## rock-salt KBr (Fm-3m)
AM05 results
total (electronic + ionic) dielectric constant: 6
measured: static permittivity 4.52 (4.2 K)

## HgCN2 (R-3m)
PBEsol results
remark: doubtful
total (electronic + ionic) dielectric constant: 20